Computed values

Within DFT (PBEsol), hexagonal ruthenium aluminide (RuAl) in P6_3/mmc is found to have an elastic constant C13 of 157.5 GPa, an elastic constant C33 of 351.2 GPa, an elastic constant C44 of 69.44 GPa, a Poisson's ratio (Hill average) of 0.346, a longitudinal speed of sound in a polycrystal of 6.220 km/s and a transverse speed of sound in a polycrystal of 3.015 km/s. As measured, RuAl (Pm-3m) has a Poisson's ratio of 0.28 (polycrystal, experimental column of Table 8).

Within DFT (PBEsol), GeSiC2 in P-4m2 (+0.5% uniaxial strain along [001]) is found to have an elastic constant C13 of 123.7 GPa, an elastic constant C33 of 353.6 GPa, an elastic constant C44 of 211.7 GPa, an energy relative to the unstrained cell of 0.224 meV/atom, a uniaxial stress, positive in tension of 1.451 GPa and a Poisson's ratio (Hill average) of 0.176.

Within DFT (PBEsol), trigonal hafnium molybdenum nitride (HfMoN) in P3m1 is found to have an elastic constant C13 of 150.5 GPa, an elastic constant C33 of 443.0 GPa, an elastic constant C44 of 102.5 GPa, a Drude plasma energy (mean over directions) of 4.582 eV, a Drude plasma energy (in the basal plane) of 4.468 eV and a Drude plasma energy (along c) of 4.803 eV.

Within DFT (PBEsol), trigonal Pd-Ag-Sn compound PdAgSn2 in P-3m1 is found to have an elastic constant C13 of 70.22 GPa, an elastic constant C33 of 146.9 GPa, an elastic constant C44 of 47.81 GPa, a Drude plasma energy (mean over directions) of 7.009 eV, a Drude plasma energy (in the basal plane) of 7.511 eV and a Drude plasma energy (along c) of 5.878 eV.

hexagonal GeSiW2 in P-6m2 was studied in r2SCAN meta-GGA, where its elastic constant C13 equals 190.9 GPa, its elastic constant C33 equals 420.8 GPa, its elastic constant C44 equals 203.7 GPa, its Drude plasma energy (mean over directions) equals 3.722 eV, its Drude plasma energy (in the basal plane) equals 3.202 eV and its Drude plasma energy (along c) equals 4.589 eV.

Within DFT (PBEsol), rhombohedral magnesium indium aluminum oxide (MgInAlO4) in R3m is found to have an elastic constant C13 of 115.3 GPa, an elastic constant C33 of 268.0 GPa, an elastic constant C44 of 70.30 GPa, a Poisson's ratio (Hill average) of 0.322, a longitudinal speed of sound in a polycrystal of 7.266 km/s and a transverse speed of sound in a polycrystal of 3.724 km/s.

Within r2SCAN meta-GGA, rhombohedral zirconium tantalum germanide (ZrTaGe2) in R-3m is found to have an elastic constant C13 of 111.6 GPa, an elastic constant C33 of 188.9 GPa, an elastic constant C44 of 106.6 GPa, a Poisson's ratio (Hill average) of 0.290, a longitudinal speed of sound in a polycrystal of 4.995 km/s and a transverse speed of sound in a polycrystal of 2.714 km/s.

rutile germanium dioxide in P4_2/mnm (under 6 GPa) was studied in DFT (PBEsol), where its elastic constant C13 equals 188.9 GPa, its elastic constant C33 equals 568.4 GPa, its elastic constant C44 equals 150.6 GPa and its Poisson's ratio (Hill average) equals 0.281. Experiment gives GeO2 (P42/mnm) at ambient pressure a C13 of 187.4 GPa (single crystal, ultrasonics) and a C44 of 161.5 GPa (single crystal, ultrasonics). Experiment gives GeO2 (rutile structure, P42/mnm) at ambient pressure a C33 of 599.4 GPa (298 K). Experiment gives GeO2 (tetragonal, P42/mnm) at ambient pressure a Poisson's ratio of 0.26 (isotropic average).